tetragonal Ag-Sn compound AgSn2 (#140) was studied in DFT-r2SCAN, where its volume equals 24 A^3/atom.
Within vdW-DF-cx, orthorhombic Mg-Pd compound MgPd5 (#65) (at p = 1.5 GPa) is found to have a volume of 15 A^3/atom.
Within DFT-r2SCAN, TaPO5 (P4/nmm) (at 20 GPa) is found to have a volume of 11 A^3/atom. Measurements on TaPO5 (P21/c) at ambient pressure find a volume of 14.08 Å³/atom (diffraction).
TiCdGa2 (P4/mmm) was studied in MS-PBEl, where its volume equals 17 A^3/atom.
rhombohedral NiSnF6 (nickel tin fluoride) (#148) (at p = 2.5 GPa) was studied in DFT-PBEsol, where its volume equals 12 A^3/atom. As measured, NiSnF6 (R-3) at ambient pressure has a volume of 13.18 Å³/atom (diffraction).
tetragonal BaAg2P2 (barium silver phosphide) (#139) was studied in MS1, where its volume equals 21 A^3/atom.
Within DFT-r2SCAN, tetragonal Zr-Ti-Ru compound ZrTiRu (#107) is found to have a volume of 17 A^3/atom.
monoclinic molybdenum(III) bromide (#12) was studied in rVV10, where its volume equals 27 A^3/atom. Experiment gives MoBr3 (Pmmn) a volume of 28.70 Å³/atom (298 K, diffraction).
tetragonal ordered Hf0.5Zr1.5P (#107) was studied in DFT-HSE06, where its volume equals 18 A^3/atom.
rhombohedral BeZnSe2 (beryllium zinc selenide) (#160) was studied in TM (remark: doubtful: the cell isn't fully relaxed), where its volume equals 20 A^3/atom.
Within DFT-PBEsol, rhombohedral discandium carbide (#166) is found to have a volume of 17 A^3/atom.
cubic ScZr3C (scandium zirconium carbide) (#221) was studied in SOGGA11, where its volume equals 20 A^3/atom.